Relaxed structures from a DFT study of Y on C's site in C (Fd-3m)

They can include metastable forms and reference structures, such as a clean host or a free molecule. Learned potentials proposed many of the starting structures, and made any amorphous part.

A periodic cell (C279Y, charge +2, atomic moments summing to 0.8 μB), relaxed in r2SCAN with forces of up to 0.23 eV/Å left:
280
Lattice="0 -7.1195 10.6792 -7.1195 -10.6792 0 10.6792 0 -7.1195" pbc="T T T"
Y 3.647 -10.264 -6.658
C 9.292 -1.415 -6.728
C 4.902 -7.532 -5.775
C 6.679 -5.774 -5.783
C 8.452 -4.008 -5.788
C 8.435 -0.434 -5.799
C 2.887 -8.993 -5.438
C 5.792 -6.657 -4.887
C 7.566 -4.89 -4.892
C 5.785 -3.113 -4.893
C 9.343 -3.116 -4.897
C 7.564 -1.335 -4.895
C 2.18 -10.181 -4.821
C 4.012 -8.353 -4.801
C 3.12 -11.103 -3.984
C 4.892 -9.327 -3.978
C 6.677 -7.557 -4.003
C 4.898 -5.766 -3.994
C 6.678 -3.998 -4.003
C 4.896 -2.223 -4.006
C 8.459 -2.219 -4.008
C 6.671 -0.44 -4.003
C 1.28 -9.312 -3.945
C 3.106 -7.483 -3.927
C 2.223 -12.009 -3.111
C 0.422 -10.23 -3.089
C 4.006 -10.221 -3.098
C 2.211 -8.425 -3.073
C 5.789 -8.443 -3.104
C 0.438 -6.667 -3.109
C 7.566 -6.67 -3.115
C 4.008 -6.632 -3.075
C 2.226 -4.885 -3.108
C 5.789 -4.884 -3.11
C 4.008 -3.111 -3.114
C 7.568 -3.11 -3.115
C 5.787 -1.335 -3.115
C 3.115 -12.902 -2.222
C -2.22 -11.122 -2.228
C 1.331 -11.119 -2.216
C 4.894 -11.12 -2.218
C -0.459 -9.338 -2.209
C 3.108 -9.332 -2.208
C 4.893 -7.552 -2.213
C 1.324 -7.548 -2.201
C -0.45 -5.785 -2.225
C 3.115 -5.762 -2.203
C 6.676 -5.78 -2.225
C 1.336 -4.011 -2.23
C 4.898 -3.998 -2.221
C 8.456 -4.002 -2.227
C 3.119 -2.224 -2.228
C 6.678 -2.223 -2.224
C 2.223 -13.794 -1.335
C 0.445 -12.014 -1.331
C 4.002 -12.009 -1.335
C -1.339 -10.232 -1.328
C 2.22 -10.229 -1.327
C 5.781 -10.231 -1.334
C 7.559 -8.455 -1.344
C -3.107 -8.449 -1.336
C 0.437 -8.448 -1.322
C 4.001 -8.446 -1.327
C -1.336 -6.672 -1.334
C 2.223 -6.663 -1.321
C 5.783 -6.669 -1.334
C 0.445 -4.899 -1.338
C 4.008 -4.885 -1.325
C 7.566 -4.892 -1.337
C 2.233 -3.122 -1.34
C 5.79 -3.113 -1.334
C 4.012 -1.335 -1.338
C 4.892 -12.898 -0.452
C -3.989 -11.119 -0.451
C 6.663 -7.567 -0.457
C 8.454 -5.787 -0.452
C -0.448 -4.017 -0.454
C 1.334 -2.25 -0.458
C 3.118 -14.684 -0.449
C 1.336 -12.905 -0.443
C -0.444 -11.122 -0.442
C 3.111 -11.122 -0.442
C -2.223 -9.339 -0.442
C 1.33 -9.34 -0.438
C 4.887 -9.343 -0.445
C -0.449 -7.559 -0.438
C 3.112 -7.559 -0.438
C -3.976 -7.529 -0.439
C -2.22 -5.777 -0.446
C 1.333 -5.782 -0.439
C 4.896 -5.781 -0.44
C 3.121 -4.005 -0.441
C 6.679 -4.005 -0.444
C 4.903 -2.225 -0.445
C 0.448 -13.796 0.447
C 4.005 -13.783 0.432
C -1.331 -12.014 0.446
C 2.222 -12.013 0.446
C 5.78 -12.013 0.441
C -3.108 -10.23 0.446
C 0.443 -10.232 0.448
C 3.999 -10.233 0.444
C 2.222 -8.451 0.448
C 5.774 -8.456 0.438
C -4.855 -8.416 0.437
C -1.335 -8.45 0.449
C -3.098 -6.655 0.446
C 0.444 -6.672 0.449
C 4.004 -6.672 0.447
C 7.545 -6.678 0.422
C -1.333 -4.895 0.443
C 2.227 -4.895 0.447
C 5.79 -4.895 0.446
C 9.346 -4.899 0.442
C 0.449 -3.13 0.435
C 4.021 -3.126 0.444
C 2.257 -1.357 0.435
C 1.343 -14.689 1.338
C -3.97 -12.936 1.342
C -0.441 -12.905 1.335
C 3.115 -12.902 1.333
C -2.218 -11.123 1.336
C 1.333 -11.123 1.335
C 4.886 -11.126 1.331
C 6.653 -9.357 1.321
C -3.989 -9.333 1.333
C -0.445 -9.341 1.337
C 3.111 -9.343 1.335
C -2.22 -7.556 1.337
C 1.334 -7.562 1.337
C 4.89 -7.566 1.332
C 8.403 -7.599 1.276
C -0.444 -5.784 1.337
C 3.116 -5.785 1.337
C 6.675 -5.791 1.333
C 10.247 -5.8 1.317
C 1.338 -4.012 1.336
C 4.904 -4.011 1.337
C -0.441 -2.245 1.315
C -5.552 -11.316 1.53
C 4.037 -15.553 2.206
C -1.329 -13.798 2.223
C 2.225 -13.793 2.227
C -6.661 -12.034 2.247
C -3.1 -12.017 2.229
C 0.444 -12.012 2.224
C 4 -12.013 2.224
C -4.865 -10.22 2.248
C -1.333 -10.232 2.225
C 2.223 -10.233 2.224
C 5.772 -10.242 2.219
C 0.445 -8.453 2.225
C 4.002 -8.455 2.223
C 7.531 -8.476 2.204
C -3.108 -8.447 2.228
C -1.332 -6.672 2.227
C 2.225 -6.675 2.225
C 5.781 -6.677 2.221
C 9.308 -6.727 2.15
C 0.446 -4.897 2.225
C 4.008 -4.899 2.224
C 7.572 -4.898 2.224
C 2.232 -3.129 2.228
C 1.327 -16.483 3.13
C -0.444 -14.686 3.117
C 3.126 -14.667 3.128
C -5.775 -12.933 3.145
C -2.218 -12.909 3.117
C 1.332 -12.899 3.115
C 4.893 -12.898 3.114
C -3.973 -11.127 3.147
C -0.445 -11.122 3.113
C 3.112 -11.122 3.112
C 6.658 -11.138 3.109
C 8.395 -9.408 3.082
C -2.22 -9.34 3.116
C 1.335 -9.343 3.112
C 4.889 -9.347 3.111
C -0.444 -7.563 3.115
C 3.114 -7.566 3.113
C 6.661 -7.572 3.106
C -2.224 -5.782 3.115
C 1.336 -5.786 3.115
C 4.894 -5.787 3.113
C -0.444 -4.007 3.114
C 3.119 -4.013 3.118
C -1.338 -15.574 4.002
C -3.115 -13.795 4.003
C 0.423 -13.773 4.004
C 4.008 -13.777 4.013
C -4.89 -12.015 4.018
C -1.337 -12.011 4.002
C 2.223 -12.009 4.004
C 5.779 -12.015 4.005
C 7.538 -10.261 4.001
C -3.103 -10.229 4.016
C 0.445 -10.233 4
C 4.003 -10.234 4.002
C -1.333 -8.453 4.003
C 2.226 -8.456 4.001
C 5.779 -8.458 4.001
C 0.446 -6.675 4.003
C 4.005 -6.677 4.001
C 7.548 -6.677 4.003
C -1.335 -4.894 4.004
C 2.226 -4.899 4.005
C 0.442 -3.126 4.015
C 2.191 -15.501 4.052
C -0.456 -16.459 4.897
C -2.228 -14.685 4.893
C 1.284 -14.628 4.924
C -4.003 -12.908 4.899
C -0.457 -12.897 4.892
C 3.112 -12.887 4.902
C -2.223 -11.128 4.894
C 1.333 -11.123 4.889
C 4.894 -11.119 4.894
C -4.006 -9.341 4.896
C -0.445 -9.347 4.887
C 3.116 -9.345 4.89
C 6.669 -9.346 4.889
C -2.226 -7.563 4.89
C 1.336 -7.566 4.889
C 4.893 -7.566 4.891
C -0.444 -5.785 4.891
C 3.116 -5.788 4.891
C 1.337 -4.011 4.898
C -3.115 -15.575 5.779
C 0.415 -15.556 5.801
C -4.895 -13.795 5.784
C -1.346 -13.791 5.782
C 2.213 -13.753 5.81
C -3.118 -12.015 5.783
C 0.438 -12.014 5.776
C 4.006 -12.003 5.79
C -1.337 -10.242 5.772
C 2.227 -10.235 5.777
C 0.446 -8.459 5.774
C 4.007 -8.456 5.779
C -1.335 -6.676 5.777
C 2.227 -6.678 5.778
C 5.784 -6.674 5.781
C 0.446 -4.898 5.782
C -2.22 -16.463 6.667
C -4.004 -14.685 6.669
C -0.463 -14.673 6.684
C -2.232 -12.907 6.67
C 1.325 -12.885 6.685
C -4.011 -11.126 6.67
C -0.451 -11.142 6.652
C 3.116 -11.117 6.676
C -2.236 -9.357 6.651
C 1.337 -9.352 6.659
C -0.447 -7.573 6.657
C 3.121 -7.566 6.664
C 1.339 -5.787 6.665
C -3.1 -17.353 7.547
C 0.447 -10.273 7.523
C -1.347 -8.482 7.52
C 0.45 -6.684 7.547
C -4.89 -15.574 7.552
C -1.343 -15.57 7.569
C -3.119 -13.795 7.561
C -1.341 -12.025 7.554
C -3.124 -10.242 7.554
C 2.232 -8.46 7.55
C -3.978 -16.468 8.424
C -5.785 -14.662 8.429
C -4.01 -12.904 8.449
C -2.238 -11.145 8.438
C -0.455 -9.424 8.371
C 1.34 -7.573 8.427
C -2.228 -14.68 8.455
C 0.448 -8.549 9.246
C -4.86 -17.342 9.317
C -4.893 -13.785 9.342
C -3.122 -12.022 9.338
C -1.349 -10.276 9.314
C -0.689 -7.924 9.878
C -5.613 -16.33 10.114

A periodic cell (C127Y, charge +2, net moment 1 μB), relaxed in HSE06 with forces of up to 0.52 eV/Å left:
128
Lattice="7.1195 -7.1195 0 7.1195 0 7.1195 0 -7.1195 7.1195" pbc="T T T"
C 3.137 -2.245 1.332
C 4.855 -3.959 1.351
C 1.567 -0.646 1.525
C 6.435 -5.428 1.687
C 7.577 -8.477 2.243
C 3.983 -4.883 2.234
C 2.225 -3.12 2.222
C 5.745 -6.631 2.292
C 6.685 -7.548 3.13
C 8.46 -5.775 3.133
C 3.105 -4.002 3.116
C 1.341 -2.247 3.134
C 4.887 -2.219 3.106
C 3.135 -0.446 3.131
C 4.853 -5.765 3.159
C 6.664 -3.952 3.163
C 7.564 -10.236 4.004
C 5.789 -8.453 4.005
C 9.344 -8.454 4.007
C 4.001 -6.675 4.009
C 7.571 -6.667 4.016
C 2.224 -4.896 3.999
C 5.775 -4.883 4.029
C 3.998 -3.114 4.002
C 6.665 -2.276 4.839
C 4.856 -0.465 4.848
C 6.683 -9.342 4.894
C 4.902 -7.562 4.893
C 8.46 -7.563 4.898
C 3.134 -5.789 4.873
C 6.677 -5.781 4.902
C 10.244 -5.786 4.897
C 1.336 -3.99 4.878
C 4.886 -4.01 4.898
C 8.464 -4.008 4.895
C 3.106 -2.229 4.89
C 7.595 -11.999 5.767
C 5.792 -10.233 5.785
C 9.344 -10.23 5.783
C 4.016 -8.455 5.779
C 7.567 -8.451 5.785
C 11.103 -8.466 5.771
C 2.261 -6.665 5.754
C 5.788 -6.674 5.785
C 9.347 -6.673 5.784
C 4.006 -4.896 5.784
C 7.57 -4.897 5.784
C 5.775 -3.141 5.771
C 6.444 -0.799 6.322
C 1.512 -5.654 6.543
C 6.691 -11.11 6.685
C 4.903 -9.341 6.672
C 8.46 -9.338 6.672
C 3.133 -7.56 6.665
C 6.68 -7.562 6.673
C 10.231 -7.567 6.669
C 4.901 -5.784 6.671
C 8.46 -5.786 6.673
C 12.017 -5.801 6.69
C 3.135 -3.984 6.676
C 6.677 -4.015 6.668
C 10.244 -4.01 6.673
C 4.854 -2.271 6.653
C 8.462 -2.248 6.661
C 2.258 -8.478 7.549
C 12.866 -8.524 7.52
Y 7.218 -13.814 7.601
C 9.383 -11.984 7.552
C 5.753 -11.944 7.604
C 4.002 -10.227 7.557
C 7.573 -10.221 7.569
C 11.121 -10.24 7.562
C 5.789 -8.45 7.561
C 9.347 -8.452 7.563
C 4.014 -6.673 7.56
C 7.568 -6.674 7.561
C 11.117 -6.676 7.563
C 5.788 -4.898 7.561
C 9.348 -4.897 7.56
C 7.571 -3.129 7.553
C 10.244 -9.34 8.449
C 4.902 -7.562 8.449
C 8.46 -7.562 8.45
C 12.01 -7.552 8.44
C 3.134 -5.778 8.445
C 6.68 -5.785 8.45
C 4.902 -4.006 8.449
C 8.46 -4.011 8.45
C 6.685 -2.243 8.435
C 8.469 -11.102 8.456
C 6.678 -9.334 8.453
C 10.232 -5.782 8.455
C 11.135 -12.012 9.342
C 9.358 -10.224 9.344
C 12.908 -10.238 9.34
C 4.008 -8.451 9.338
C 7.57 -8.451 9.338
C 11.134 -8.454 9.341
C 5.789 -6.674 9.337
C 9.347 -6.675 9.34
C 7.568 -4.898 9.339
C 9.375 -13.783 9.359
C 7.583 -11.933 9.417
C 5.776 -10.206 9.351
C 10.247 -11.122 10.232
C 8.465 -9.339 10.227
C 12.027 -9.342 10.229
C 6.679 -7.566 10.221
C 10.244 -7.562 10.227
C 4.904 -5.784 10.229
C 8.46 -5.785 10.226
C 6.683 -4.007 10.229
C 11.121 -13.789 11.114
C 9.358 -12.01 11.129
C 12.912 -12.017 11.121
C 7.579 -10.233 11.12
C 11.135 -10.235 11.122
C 5.777 -8.464 11.094
C 9.358 -8.456 11.112
C 7.573 -6.682 11.109
C 12.029 -11.127 12.014
C 10.247 -9.345 12.009
C 8.469 -7.569 11.99
C 6.693 -5.797 11.998
C 12.877 -13.836 12.834
C 7.585 -8.531 12.821
C 11.139 -12.017 12.903
C 9.358 -10.244 12.897

A periodic cell (C127Y, charge +1), relaxed in HSE06 with forces of up to 0.30 eV/Å left:
128
Lattice="7.1195 -7.1195 0 7.1195 0 7.1195 0 -7.1195 7.1195" pbc="T T T"
Y 7.126 -6.678 0.454
C 3.133 -2.24 1.322
C 4.853 -3.956 1.352
C 1.511 -0.561 1.439
C 6.448 -5.419 1.694
C 7.601 -8.466 2.231
C 3.981 -4.881 2.236
C 2.224 -3.115 2.22
C 5.746 -6.623 2.302
C 6.692 -7.548 3.124
C 8.472 -5.78 3.131
C 3.101 -4.001 3.117
C 1.332 -2.236 3.124
C 4.884 -2.218 3.105
C 3.131 -0.435 3.126
C 4.852 -5.765 3.161
C 6.666 -3.954 3.163
C 7.57 -10.234 4.002
C 5.794 -8.45 4.002
C 9.343 -8.452 4.002
C 4.001 -6.674 4.012
C 7.574 -6.665 4.013
C 2.223 -4.897 4.003
C 5.775 -4.883 4.032
C 3.996 -3.115 4.003
C 6.666 -2.276 4.842
C 4.854 -0.465 4.845
C 6.686 -9.343 4.893
C 4.904 -7.564 4.893
C 8.46 -7.563 4.896
C 3.131 -5.795 4.88
C 6.679 -5.782 4.902
C 10.246 -5.788 4.896
C 1.332 -3.993 4.881
C 4.884 -4.012 4.9
C 8.467 -4.009 4.896
C 3.101 -2.229 4.888
C 7.599 -12.003 5.773
C 5.794 -10.233 5.786
C 9.343 -10.234 5.784
C 4.017 -8.455 5.782
C 7.569 -8.451 5.784
C 11.101 -8.468 5.769
C 2.259 -6.667 5.767
C 5.79 -6.674 5.786
C 9.348 -6.674 5.783
C 4.004 -4.899 5.787
C 7.571 -4.897 5.784
C 5.775 -3.144 5.77
C 6.451 -0.809 6.312
C 1.505 -5.672 6.565
C 6.692 -11.111 6.687
C 4.905 -9.343 6.673
C 8.46 -9.34 6.673
C 3.133 -7.568 6.67
C 6.681 -7.564 6.673
C 10.231 -7.568 6.669
C 4.901 -5.787 6.674
C 8.461 -5.786 6.673
C 12.012 -5.799 6.688
C 3.132 -3.991 6.682
C 6.679 -4.015 6.669
C 10.247 -4.01 6.675
C 4.852 -2.275 6.653
C 8.474 -2.247 6.666
C 12.865 -8.535 7.511
C 9.38 -11.995 7.554
C 5.747 -11.935 7.611
C 4.003 -10.227 7.563
C 7.574 -10.223 7.571
C 11.121 -10.243 7.561
C 2.264 -8.476 7.569
C 5.79 -8.451 7.563
C 9.347 -8.453 7.563
C 4.013 -6.675 7.562
C 7.569 -6.675 7.562
C 11.114 -6.675 7.562
C 5.79 -4.899 7.561
C 9.348 -4.896 7.561
C 7.574 -3.127 7.553
C 10.246 -9.34 8.449
C 12.011 -7.55 8.437
C 6.692 -2.239 8.436
C 8.473 -11.103 8.457
C 6.679 -9.335 8.455
C 4.901 -7.563 8.45
C 8.461 -7.564 8.451
C 3.133 -5.782 8.454
C 6.681 -5.786 8.451
C 10.231 -5.781 8.456
C 4.904 -4.007 8.451
C 8.46 -4.009 8.451
C 11.137 -12.014 9.342
C 9.361 -10.225 9.345
C 12.913 -10.236 9.338
C 4.005 -8.45 9.337
C 7.571 -8.453 9.34
C 11.137 -8.453 9.34
C 5.79 -6.676 9.338
C 9.347 -6.676 9.341
C 7.569 -4.898 9.339
C 9.38 -13.803 9.357
C 7.595 -11.935 9.42
C 5.775 -10.205 9.354
C 10.251 -11.123 10.233
C 8.467 -9.341 10.229
C 12.031 -9.342 10.229
C 6.679 -7.568 10.223
C 10.246 -7.562 10.228
C 4.905 -5.786 10.231
C 8.46 -5.786 10.229
C 6.686 -4.006 10.23
C 11.121 -13.795 11.113
C 9.361 -12.012 11.129
C 12.914 -12.019 11.121
C 7.58 -10.235 11.122
C 11.139 -10.235 11.122
C 5.776 -8.467 11.093
C 9.361 -8.457 11.114
C 7.574 -6.684 11.111
C 12.032 -11.127 12.015
C 10.251 -9.346 12.01
C 8.473 -7.57 11.993
C 6.693 -5.8 12
C 12.868 -13.844 12.824
C 7.595 -8.534 12.824
C 11.138 -12.016 12.903
C 9.362 -10.244 12.899

A periodic cell (C127Y, net moment 1 μB), relaxed in HSE06 with forces of up to 0.24 eV/Å left:
128
Lattice="7.1195 -7.1195 0 7.1195 0 7.1195 0 -7.1195 7.1195" pbc="T T T"
C 4.856 -3.96 1.339
C 3.14 -2.245 1.321
C 1.546 -0.594 1.477
C 6.413 -5.443 1.669
C 7.605 -8.472 2.239
C 3.984 -4.884 2.233
C 2.226 -3.118 2.221
C 5.737 -6.628 2.291
C 6.689 -7.549 3.119
C 8.464 -5.782 3.123
C 3.106 -4.002 3.115
C 1.332 -2.24 3.127
C 4.891 -2.219 3.107
C 3.138 -0.434 3.131
C 4.855 -5.777 3.157
C 6.681 -3.959 3.158
C 7.571 -10.235 4.003
C 5.793 -8.45 4.001
C 9.345 -8.453 4.005
C 4.001 -6.673 4.01
C 7.571 -6.668 4.009
C 2.225 -4.896 4.001
C 5.778 -4.885 4.025
C 4 -3.115 4.002
C 6.681 -2.271 4.846
C 4.856 -0.452 4.848
C 6.684 -9.344 4.892
C 4.903 -7.564 4.892
C 8.459 -7.563 4.895
C 3.136 -5.796 4.876
C 6.679 -5.782 4.899
C 10.243 -5.786 4.894
C 1.331 -3.991 4.878
C 4.89 -4.011 4.898
C 8.464 -4.007 4.894
C 3.106 -2.228 4.89
C 7.602 -11.999 5.767
C 5.793 -10.235 5.786
C 9.345 -10.233 5.784
C 4.017 -8.455 5.781
C 7.568 -8.453 5.784
C 11.104 -8.465 5.771
C 2.264 -6.661 5.76
C 5.79 -6.674 5.785
C 9.346 -6.674 5.783
C 4.008 -4.897 5.785
C 7.57 -4.896 5.784
C 5.778 -3.138 5.772
C 6.414 -0.783 6.333
C 1.531 -5.644 6.535
C 6.688 -11.117 6.686
C 4.904 -9.344 6.673
C 8.459 -9.342 6.673
C 3.134 -7.567 6.67
C 6.68 -7.564 6.672
C 10.231 -7.567 6.669
C 4.902 -5.786 6.673
C 8.46 -5.785 6.672
C 12.013 -5.797 6.684
C 3.137 -3.987 6.683
C 6.679 -4.012 6.669
C 10.243 -4.007 6.674
C 4.855 -2.27 6.665
C 8.465 -2.237 6.669
C 9.384 -11.99 7.549
C 12.857 -8.523 7.516
Y 7.246 -13.811 7.576
C 5.739 -11.946 7.605
C 4.003 -10.228 7.564
C 7.571 -10.227 7.569
C 11.121 -10.242 7.559
C 2.269 -8.482 7.575
C 5.79 -8.452 7.562
C 9.346 -8.454 7.563
C 4.014 -6.675 7.562
C 7.568 -6.675 7.562
C 11.116 -6.674 7.562
C 5.79 -4.897 7.562
C 9.346 -4.895 7.561
C 7.571 -3.123 7.555
C 12.012 -7.552 8.439
C 6.689 -2.233 8.437
C 8.464 -11.112 8.455
C 6.679 -9.337 8.455
C 10.242 -9.342 8.45
C 4.902 -7.564 8.451
C 8.459 -7.564 8.451
C 3.133 -5.782 8.454
C 6.68 -5.785 8.451
C 10.231 -5.782 8.455
C 4.903 -4.005 8.451
C 8.46 -4.008 8.451
C 11.136 -12.014 9.342
C 9.354 -10.229 9.343
C 12.913 -10.233 9.338
C 4.01 -8.453 9.34
C 7.57 -8.453 9.341
C 11.133 -8.452 9.34
C 5.79 -6.675 9.339
C 9.346 -6.675 9.341
C 7.568 -4.897 9.34
C 9.387 -13.808 9.366
C 7.566 -11.944 9.411
C 5.778 -10.211 9.352
C 10.246 -11.123 10.232
C 8.463 -9.342 10.23
C 12.027 -9.341 10.228
C 6.679 -7.567 10.225
C 10.242 -7.563 10.23
C 4.904 -5.785 10.232
C 8.459 -5.786 10.229
C 6.684 -4.005 10.231
C 11.122 -13.796 11.115
C 9.354 -12.013 11.126
C 12.913 -12.018 11.123
C 7.572 -10.234 11.122
C 11.135 -10.234 11.121
C 5.779 -8.464 11.099
C 9.354 -8.456 11.117
C 7.571 -6.681 11.115
C 12.027 -11.127 12.014
C 10.246 -9.345 12.011
C 8.464 -7.568 12.001
C 6.689 -5.798 12.004
C 12.859 -13.838 12.834
C 7.567 -8.525 12.832
C 11.133 -12.016 12.904
C 9.355 -10.24 12.9

A periodic cell (C127Y, charge -1), relaxed in HSE06 with forces of up to 0.18 eV/Å left:
128
Lattice="7.1195 -7.1195 0 7.1195 0 7.1195 0 -7.1195 7.1195" pbc="T T T"
C 4.86 -3.969 1.327
C 3.144 -2.25 1.323
C 1.569 -0.652 1.538
C 6.416 -5.51 1.612
C 3.989 -4.889 2.229
C 2.227 -3.123 2.224
C 7.602 -8.488 2.255
C 5.736 -6.637 2.276
C 6.683 -7.556 3.118
C 4.861 -5.792 3.149
C 8.453 -5.788 3.118
C 3.111 -4.006 3.111
C 6.684 -3.97 3.148
C 1.329 -2.248 3.136
C 4.896 -2.222 3.109
C 3.143 -0.435 3.138
C 7.568 -10.234 4.002
C 5.789 -8.452 4.002
C 9.346 -8.456 4.01
C 4.003 -6.672 4.005
C 7.565 -6.672 4.008
C 2.228 -4.893 3.994
C 5.78 -4.89 4.017
C 4.003 -3.115 4.002
C 6.679 -9.345 4.893
C 4.899 -7.564 4.892
C 8.457 -7.564 4.896
C 3.146 -5.795 4.865
C 6.676 -5.783 4.897
C 10.237 -5.786 4.893
C 1.33 -3.979 4.867
C 4.897 -4.009 4.896
C 8.457 -4.006 4.893
C 6.684 -2.261 4.857
C 3.111 -2.224 4.893
C 4.861 -0.44 4.856
C 7.606 -11.979 5.747
C 2.272 -6.647 5.744
C 5.789 -10.236 5.786
C 9.348 -10.226 5.781
C 4.01 -8.454 5.783
C 7.566 -8.453 5.784
C 11.109 -8.461 5.777
C 5.787 -6.675 5.784
C 9.343 -6.675 5.784
C 4.015 -4.893 5.78
C 7.565 -4.896 5.784
C 5.78 -3.13 5.777
C 6.416 -0.726 6.398
C 1.585 -5.567 6.456
C 6.685 -11.12 6.683
C 4.899 -9.345 6.673
C 8.457 -9.341 6.673
C 3.128 -7.563 6.674
C 6.677 -7.565 6.673
C 10.231 -7.566 6.671
C 4.902 -5.785 6.672
C 8.456 -5.785 6.673
C 12.012 -5.795 6.682
C 3.146 -3.977 6.682
C 6.676 -4.01 6.671
C 10.237 -4.006 6.674
C 4.861 -2.262 6.679
C 8.454 -2.231 6.675
Y 7.453 -13.777 7.549
C 9.392 -11.976 7.535
C 12.856 -8.508 7.525
C 5.737 -11.964 7.603
C 4.002 -10.232 7.566
C 7.566 -10.23 7.565
C 11.123 -10.237 7.559
C 2.268 -8.49 7.588
C 5.787 -8.454 7.563
C 9.343 -8.454 7.563
C 4.012 -6.675 7.562
C 7.566 -6.675 7.562
C 11.118 -6.675 7.563
C 5.788 -4.897 7.562
C 9.343 -4.896 7.562
C 7.566 -3.12 7.56
C 8.454 -11.12 8.449
C 12.011 -7.557 8.444
C 6.683 -2.231 8.443
C 6.676 -9.34 8.454
C 10.237 -9.345 8.451
C 4.902 -7.565 8.452
C 8.457 -7.565 8.453
C 3.128 -5.786 8.45
C 6.678 -5.785 8.452
C 10.231 -5.784 8.454
C 4.899 -4.005 8.452
C 8.457 -4.008 8.452
C 11.13 -12.015 9.341
C 5.779 -10.22 9.348
C 9.345 -10.234 9.342
C 12.908 -10.234 9.339
C 4.013 -8.456 9.344
C 7.566 -8.454 9.341
C 11.126 -8.453 9.34
C 5.788 -6.675 9.341
C 9.344 -6.675 9.341
C 7.566 -4.896 9.341
C 9.387 -13.821 9.378
C 7.538 -11.965 9.393
C 10.238 -11.126 10.231
C 8.457 -9.345 10.232
C 12.02 -9.343 10.23
C 6.677 -7.567 10.227
C 10.237 -7.564 10.232
C 4.899 -5.786 10.233
C 8.458 -5.785 10.228
C 6.679 -4.006 10.232
C 11.122 -13.797 11.119
C 9.345 -12.015 11.123
C 12.909 -12.018 11.124
C 7.562 -10.235 11.122
C 11.127 -10.235 11.123
C 5.78 -8.46 11.107
C 9.345 -8.455 11.121
C 7.567 -6.678 11.117
C 12.021 -11.128 12.015
C 10.238 -9.344 12.013
C 8.454 -7.562 12.007
C 6.686 -5.796 12.007
C 12.856 -13.836 12.85
C 11.127 -12.017 12.905
C 9.345 -10.237 12.903
C 7.539 -8.506 12.852

A periodic cell (C127Y, charge +3, net moment 2 μB), relaxed in HSE06 with forces of up to 0.13 eV/Å left:
128
Lattice="7.1195 -7.1195 0 7.1195 0 7.1195 0 -7.1195 7.1195" pbc="T T T"
C 3.135 -2.247 1.338
C 4.853 -3.958 1.358
C 1.561 -0.633 1.519
C 6.454 -5.427 1.689
C 7.577 -8.474 2.241
C 3.983 -4.883 2.234
C 2.222 -3.123 2.223
C 5.756 -6.628 2.294
C 6.689 -7.547 3.132
C 8.461 -5.774 3.141
C 3.105 -4.002 3.115
C 1.342 -2.247 3.134
C 4.884 -2.219 3.107
C 3.134 -0.451 3.134
C 4.854 -5.759 3.16
C 6.659 -3.95 3.167
C 7.56 -10.235 4.002
C 5.789 -8.453 4.005
C 9.342 -8.455 4.01
C 4 -6.68 4.01
C 7.571 -6.666 4.02
C 2.222 -4.895 3.995
C 5.775 -4.882 4.031
C 3.997 -3.115 4.003
C 6.659 -2.28 4.838
C 4.854 -0.471 4.846
C 6.682 -9.341 4.896
C 4.903 -7.563 4.895
C 8.459 -7.562 4.901
C 3.134 -5.779 4.871
C 6.676 -5.781 4.904
C 10.245 -5.787 4.899
C 1.342 -3.983 4.87
C 4.884 -4.011 4.899
C 8.464 -4.01 4.897
C 3.105 -2.228 4.89
C 7.577 -11.995 5.764
C 5.789 -10.232 5.784
C 9.342 -10.227 5.782
C 4.015 -8.457 5.78
C 7.567 -8.451 5.787
C 11.103 -8.466 5.771
C 2.252 -6.687 5.763
C 5.788 -6.675 5.787
C 9.348 -6.673 5.786
C 4.007 -4.897 5.785
C 7.57 -4.898 5.785
C 5.775 -3.144 5.77
C 6.454 -0.803 6.316
C 1.561 -5.597 6.486
C 4.853 -2.272 6.647
C 6.689 -11.104 6.69
C 4.903 -9.342 6.674
C 8.459 -9.336 6.675
C 3.135 -7.565 6.673
C 6.68 -7.562 6.675
C 10.231 -7.567 6.67
C 4.901 -5.786 6.673
C 8.459 -5.787 6.674
C 12.017 -5.803 6.691
C 3.135 -3.983 6.667
C 6.676 -4.017 6.668
C 10.245 -4.012 6.674
C 8.462 -2.254 6.662
C 12.875 -8.526 7.516
Y 7.198 -13.795 7.561
C 9.372 -11.994 7.574
C 5.755 -11.943 7.609
C 4 -10.227 7.558
C 7.571 -10.217 7.571
C 11.12 -10.242 7.567
C 2.252 -8.475 7.551
C 5.788 -8.45 7.562
C 9.348 -8.451 7.564
C 4.016 -6.675 7.562
C 7.568 -6.675 7.562
C 11.117 -6.675 7.562
C 5.788 -4.899 7.562
C 9.348 -4.898 7.56
C 7.571 -3.132 7.553
C 10.245 -9.337 8.45
C 12.017 -7.546 8.434
C 6.679 -5.787 8.45
C 8.459 -4.014 8.45
C 6.689 -2.246 8.434
C 8.462 -11.095 8.463
C 6.676 -9.333 8.456
C 4.901 -7.564 8.451
C 8.459 -7.563 8.45
C 3.135 -5.785 8.451
C 10.231 -5.782 8.455
C 4.903 -4.008 8.45
C 11.134 -12.012 9.344
C 9.361 -10.223 9.347
C 12.909 -10.238 9.34
C 4.007 -8.452 9.339
C 7.57 -8.452 9.339
C 11.141 -8.453 9.34
C 5.788 -6.675 9.338
C 9.348 -6.677 9.339
C 7.567 -4.899 9.338
C 9.371 -13.782 9.361
C 7.587 -11.929 9.427
C 5.774 -10.206 9.355
C 10.248 -11.122 10.234
C 8.464 -9.34 10.228
C 12.029 -9.342 10.229
C 6.676 -7.569 10.22
C 10.245 -7.562 10.225
C 4.903 -5.787 10.229
C 8.459 -5.787 10.223
C 6.682 -4.009 10.228
C 11.12 -13.789 11.114
C 9.361 -12.01 11.133
C 12.909 -12.016 11.119
C 7.581 -10.234 11.122
C 11.137 -10.234 11.122
C 5.775 -8.467 11.093
C 9.361 -8.46 11.111
C 7.571 -6.684 11.105
C 12.029 -11.127 12.014
C 10.248 -9.347 12.01
C 8.461 -7.576 11.983
C 6.689 -5.802 11.992
C 12.876 -13.841 12.831
C 7.587 -8.54 12.817
C 11.141 -12.017 12.904
C 9.361 -10.246 12.897
